* Ni₉Ge₂As in P4/mmm: r²SCAN mean Bader charge (Ni) -0.03 e, mean Bader charge (Ge) 0.22 e, mean Bader charge (As) -0.14 e
* GaAg₂BaGe in P4/nmm: r²SCAN electrons per atom (filled shells, Ba 5p) 6.0, band centre from the Fermi level (filled shells, Ba 5p) -13.35 eV, electrons per atom (filled shells, Ag 4d) 9.8, band centre from the Fermi level (filled shells, Ag 4d) -5.00 eV, electrons per atom (filled shells, Ga 4s) 1.5, band centre from the Fermi level (filled shells, Ga 4s) -5.90 eV
* Ir₂NiCo in I-4m2: r2SCAN with spin–orbit coupling magnetic anisotropy constant 2.46 MJ/m³, magnetic anisotropy energy 0.77 meV per magnetic atom
* Co₉Ba₂O₁₄ in R-3: r2SCAN+U volume 10.9 Å³/atom; vs measured: Co9Ba2O14 (R-3m): volume = 10.84 Å³/atom (293 K, diffraction)